DFT results

crystal  space group  case  experiment  functional  remark  result
Sr2OPo  P4/nmm  -  -  r²SCAN  doubtful: two programs disagree under PBEsol  optical birefringence (extraordinary minus ordinary) -0.117
hexagonal-diamond Ge  -  +2% axial strain along [1-100] at fixed cross-section  -  optB88-vdW  -  strain energy E_s 3.396 meV/atom; axial stress under uniaxial loading (tensile positive) 2.265 GPa
ordered W0.25Mo0.75  Cmmm  -  -  r²SCAN  -  cell length a 3.155 angstrom; unit cell dimension b 4.469 angstrom; c-axis length 8.920 angstrom; mass per unit volume 12.46 g/cm^3; nearest-neighbor distance averaged over all atoms 2.730 angstrom
SrZrP2O8  P-3  -  -  HSE  without LO-TO splitting  highest optical phonon frequency at Γ 1234 1/cm
ScInS2  R-3m  -  -  HSE  -  frequency of the lowest Γ-point optical mode (negative values denote imaginary frequencies) 42.55 1/cm
ordered Mg0.5Hg1.5La  P4/mmm  -  -  LDA  -  DOS near E_F (about ±0.2 eV) 0.758 states/eV per atom
BSi2As  I-42d  at 1.5 GPa  -  r²SCAN0  -  V/N 16 Å3/atom
TbRu2B2  I4/mmm  -1% uniaxial strain along [110]  -  HSEsol  -  magnetization M 1.2 μB/atom
ordered CdSnP1.5Sb0.5  C2  (010) biaxial strain, ε = +1.5%  -  HISS  -  V/N 27 Å3/atom
GaAl2As2Sb  I-4m2  uniaxial strain ε = +1.5% along [100]  -  GGA-PBEsol  -  strain energy E_s 1.580 meV/atom; axial stress under uniaxial loading (tensile positive) 1.374 GPa
LaAgInGa2  Imm2  -  -  GGA-PBEsol  -  ρ(300 K) 26 μΩ·cm
RbTcF6  Fm-3m  (110) biaxial strain, ε = +2%  -  r²SCAN  -  strain energy E_s 1.112 meV/atom; avg. in-plane stress (+ = tension) 0.316 GPa
Sn2Cd3SSe4  Imm2  -  -  r²SCAN  -  CBM effective mass 0.40 m_0
V3Ge  P4/mmm  -  V3Ge (Pm-3n): volume 13.55 Å³/atom (diffraction)  r²SCAN  -  V/N 13 Å3/atom
BaO  P42/mnm  -  BaO (Fm-3m): band gap 3.8 eV  evGW0@r²SCAN  -  theoretical energy band gap 2.7 eV
NaSrAs  F-43m  lattice fixed to that of NaSrP  -  r²SCANh  -  theoretical direct band gap 2.598 eV